{"compound": "Ge1 La1 Mn1", "space_group": "P4/nmm, No. 129", "system": "uniaxial strain ε = +1% along [001]", "method": "LDA", "density of states N(E) averaged over approximately EF ± 0.2 eV [states/eV per atom]": 1.059, "DOS spin polarization near EF [%]": -55.42, "largest single-site spin moment (m_max) [Bohr magnetons]": 1.570, "MCA energy (positive for easy-axis anisotropy) [meV atom⁻¹]": 0.212, "MCA energy density (+ easy axis, − easy plane) [MJ/m³]": 1.718, "orbital moment m_orb of the most strongly magnetic element [Bohr magnetons]": 0.021, "experiment": "unstrained Ge1 La1 Mn1 (P4/nmm): ordered moment = 2.41 μB (for Mn, 280 K, neutron powder diffraction)"}
{"compound": "As1 Au2 Ca2 Sb1", "space_group": "P3m1, No. 156", "system": "(0001) biaxial strain, ε = +1%", "method": "r2SCAN", "density of states N(E) averaged over approximately EF ± 0.2 eV [states/eV per atom]": 0.066, "strain energy Es [meV atom⁻¹]": 2.945, "mean in-plane stress σ∥ (positive = tensile) [GPa]": 1.963}
{"compound": "Ag5 As1 Sc1", "space_group": "P4/mmm, No. 123", "system": "+2% biaxial strain parallel to (001), zero out-of-plane strain", "method": "r2SCAN", "density of states N(E) averaged over approximately EF ± 0.2 eV [states/eV per atom]": 0.502, "strain energy Es [meV atom⁻¹]": 7.998, "mean in-plane stress σ∥ (positive = tensile) [GPa]": 3.161}
{"compound": "Al3 Cu3 Ir2", "space_group": "P3m1, No. 156", "system": "(0001) biaxial strain, ε = +0.5%", "method": "revTPSS", "density of states N(E) averaged over approximately EF ± 0.2 eV [states/eV per atom]": 0.329}
{"compound": "Hf1 Rh1", "space_group": "P4/mmm, No. 123", "method": "WC", "density of states N(E) averaged over approximately EF ± 0.2 eV [states/eV per atom]": 0.961, "mean magnitude of the group velocity on the Fermi surface [10⁵ m/s]": 5.141}
{"compound": "YPd2Mg3", "space_group": "P6/mmm", "method": "r2SCAN+rVV10", "density of states N(E) averaged over approximately EF ± 0.2 eV [states/eV per atom]": 0.545}
{"compound": "Na4NiO4", "space_group": "C2/m", "method": "r2SCAN+SOC", "density of states N(E) averaged over approximately EF ± 0.2 eV [states/eV per atom]": 0.296, "largest single-site spin moment (m_max) [Bohr magnetons]": 0.955, "largest orbital moment magnitude on any atom [Bohr magnetons]": 0.082}
{"compound": "RuAgCu2", "space_group": "P2/m", "system": "+3.6% biaxial strain in the (001) plane", "method": "r2SCAN", "density of states N(E) averaged over approximately EF ± 0.2 eV [states/eV per atom]": 0.492, "mean magnitude of the group velocity on the Fermi surface [10⁵ m/s]": 4.752, "strain energy Es [meV atom⁻¹]": 35.12, "mean in-plane stress σ∥ (positive = tensile) [GPa]": 10.50}
{"compound": "V3SnGe5", "space_group": "C2", "method": "PBEsol", "density of states N(E) averaged over approximately EF ± 0.2 eV [states/eV per atom]": 0.649}
{"compound": "Cr1 O6 Pb2 W1", "space_group": "Fm-3m, No. 225", "system": "uniaxial strain ε = +0.8% along [110]", "method": "r2SCAN", "density of states N(E) averaged over approximately EF ± 0.2 eV [states/eV per atom]": 0.222, "DOS spin polarization near EF [%]": -99.92, "largest single-site spin moment (m_max) [Bohr magnetons]": 2.581, "strain energy Es [meV atom⁻¹]": 0.420, "uniaxial stress (tension positive) [GPa]": 1.562}
{"compound": "HfMnAu6", "space_group": "C2/m", "method": "r2SCAN", "density of states N(E) averaged over approximately EF ± 0.2 eV [states/eV per atom]": 0.340, "DOS spin polarization near EF [%]": -8.86, "largest single-site spin moment (m_max) [Bohr magnetons]": 4.448}
{"compound": "Al1 N2 Ti7", "space_group": "Fm-3m, No. 225", "method": "WC", "density of states N(E) averaged over approximately EF ± 0.2 eV [states/eV per atom]": 1.019}
{"compound": "Cr1 La2 Mg1 O6", "space_group": "R-3, No. 148", "system": "(0001) biaxial strain, ε = +1.6%", "method": "r2SCAN+SOC", "density of states N(E) averaged over approximately EF ± 0.2 eV [states/eV per atom]": 0.515, "largest single-site spin moment (m_max) [Bohr magnetons]": 2.058, "largest orbital moment magnitude on any atom [Bohr magnetons]": 0.054}
{"compound": "Cd1 Ni1 Pt4", "space_group": "P4/mmm, No. 123", "method": "LDA", "density of states N(E) averaged over approximately EF ± 0.2 eV [states/eV per atom]": 1.015, "GH [GPa]": 79.44, "Hill Young's modulus EH [GPa]": 215.6, "C11 [GPa]": 380.2, "C12 [GPa]": 164.2, "C13 [GPa]": 213.9}
{"compound": "Zr2CdAl", "space_group": "P4/mmm", "method": "LDA", "density of states N(E) averaged over approximately EF ± 0.2 eV [states/eV per atom]": 0.673, "mean magnitude of the group velocity on the Fermi surface [10⁵ m/s]": 3.897}
{"compound": "Cu1 Fe1 Ir6", "space_group": "P4/mmm, No. 123", "system": "uniaxial strain ε = -3.6% along [110]", "method": "rVV10", "density of states N(E) averaged over approximately EF ± 0.2 eV [states/eV per atom]": 1.401, "DOS spin polarization near EF [%]": 16.33, "largest single-site spin moment (m_max) [Bohr magnetons]": 2.345, "strain energy Es [meV atom⁻¹]": 23.09, "uniaxial stress (tension positive) [GPa]": -15.03}
{"compound": "As1 C2 Se1 Y4", "space_group": "P2/m, No. 10", "method": "PBEsol", "density of states N(E) averaged over approximately EF ± 0.2 eV [states/eV per atom]": 0.427, "GH [GPa]": 56.91, "Hill Young's modulus EH [GPa]": 144.3, "Poisson's ratio (Hill)": 0.268, "polycrystalline P-wave velocity [km/s]": 5.621, "S-wave velocity of the polycrystalline material [km/s]": 3.164}
{"compound": "AuPd2AgSn2", "space_group": "P3m1", "system": "on the lattice of AuPd2NiSn2", "method": "r2SCAN", "density of states N(E) averaged over approximately EF ± 0.2 eV [states/eV per atom]": 0.271}
{"compound": "Mo5 Ni2 Ru3", "space_group": "Cm, No. 8", "system": "5 GPa", "method": "r2SCAN", "density of states N(E) averaged over approximately EF ± 0.2 eV [states/eV per atom]": 0.882}
{"compound": "Ag1 Ir2 Zn5", "space_group": "I4/mmm, No. 139", "system": "uniaxial strain ε = +1% along [100]", "method": "r2SCAN", "density of states N(E) averaged over approximately EF ± 0.2 eV [states/eV per atom]": 0.399, "strain energy Es [meV atom⁻¹]": 0.837, "uniaxial stress (tension positive) [GPa]": 1.518}
{"compound": "Hf2 Nb1 Se3 Te3", "space_group": "P3m1, No. 156", "method": "rSCAN", "density of states N(E) averaged over approximately EF ± 0.2 eV [states/eV per atom]": 0.421}
{"compound": "Cu1 Fe1 Ga2 Ir2 Ti2", "space_group": "P-4m2, No. 115", "method": "r2SCAN", "density of states N(E) averaged over approximately EF ± 0.2 eV [states/eV per atom]": 0.388, "DOS spin polarization near EF [%]": 16.58, "largest single-site spin moment (m_max) [Bohr magnetons]": 2.014}
{"compound": "Ga1 Ni1 Ta1", "space_group": "Cmcm, No. 63", "system": "(010) biaxial strain, ε = -1%", "method": "HSE06", "density of states N(E) averaged over approximately EF ± 0.2 eV [states/eV per atom]": 0.254}
{"compound": "Gd2 Pt5 Si2", "space_group": "P4/mmm, No. 123", "method": "r2SCAN", "density of states N(E) averaged over approximately EF ± 0.2 eV [states/eV per atom]": 0.369, "DOS spin polarization near EF [%]": -4.25, "GH [GPa]": 52.59, "Hill Young's modulus EH [GPa]": 142.4, "C11 [GPa]": 214.1, "C12 [GPa]": 108.4}